{"formula": "cubic KMnF₃", "xc": "AM05", "unit cell dimension a [angstrom]": 4.193, "experimental value": "a = 4.19 Å (perovskite, cubic or pseudocubic perovskite cell)"}
{"formula": "c-BP", "xc": "vdW-DF3-opt2", "νTO(Γ) [cm-1]": 803, "experimental value": "zone-centre TO phonon 799 cm⁻¹ (zincblende, 298 K, Raman scattering)"}
{"formula": "dimorphite (As4S3)", "sg": "Pnma", "xc": "revPBE", "remark": "it relaxed far from the starting structure; from a calculation that gave no moduli", "c11 [GPa]": 0.2, "c12 [GPa]": 0.0, "c13 [GPa]": 0.0, "c33 [GPa]": 0.1, "c44 [GPa]": 0.1, "c66 [GPa]": 0.0}
{"formula": "Ba(IO₃)₂·H₂O", "sg": "C2/c, monoclinic", "xc": "optB88-vdW", "volume [Å3/atom]": 14.9, "experimental value": "volume 14.91 Å³/atom (diffraction)"}
{"formula": "gamma-CuI", "sg": "F-43m", "xc": "RPBE", "unit cell dimension a [angstrom]": 6.194, "experimental value": "a = 6.06 Å (zincblende)"}
{"formula": "In4Se3", "sg": "Pnnm", "xc": "MS2", "formation energy per atom [eV atom⁻¹]": -0.39}
{"formula": "SbSeI", "sg": "Pnma, orthorhombic", "xc": "DFT-HSE06", "unit cell dimension a [angstrom]": 9.119, "unit-cell edge length b [angstrom]": 4.152, "lattice parameter c [angstrom]": 10.763, "experimental value": "a = 8.708, b = 4.131, c = 10.422 Å (on the paper's own axes)"}
{"formula": "B20 CrSi", "xc": "SCAN", "remark": "in its own antiferromagnetic order", "magnetization M [μ_B/atom]": 0.00}
{"formula": "γ′-Ni3Al", "sg": "Pm-3m", "xc": "DFT-PBE", "volume [Å3/atom]": 11.4}
{"formula": "SrMg₃SiN₄", "sg": "I4₁/a, tetragonal", "xc": "r2SCAN0", "calculated direct gap Eg^dir [eV]": 5.33}
{"formula": "Cs₂AgF₄", "sg": "Cmce, orthorhombic", "xc": "vdW-DF2", "local spin moment on Ag [Bohr magnetons]": 0.52}
{"formula": "ScAlO3 perovskite", "sg": "Pnma", "xc": "optB86b-vdW", "bulk modulus K [GPa]": 217, "experimental value": "bulk modulus 218 GPa (orthorhombic perovskite, 298 K)"}
{"formula": "orthorhombic SrBi₂Nb₂O₉", "case": "based on the r2SCAN crystal structure", "xc": "G0W0 and the Bethe-Salpeter equation, for the lowest exciton, which may be dark or indirect", "calculated optical bandgap [eV]": 3.67, "experimental value": "band gap 3.43 eV (orthorhombic)"}
{"formula": "Tl₂CdSnSe₄", "sg": "I-42m, tetragonal", "xc": "DFT (LDA)", "volume [Å3/atom]": 25.9}
{"formula": "inverse spinel NiFe2O4", "sg": "Imma", "xc": "HSE06+D3", "remark": "D3 may have made this false; without LO-TO splitting", "highest optical phonon frequency at Γ [cm-1]": 732, "experimental value": "NiFe2O4 (alloy, Fd-3m): highest zone-centre phonon 705 cm⁻¹ (295 K, polarized Raman)"}
{"formula": "K2Te", "sg": "Fm-3m", "xc": "r2SCAN+D4", "formation energy per atom [eV atom⁻¹]": -1.20}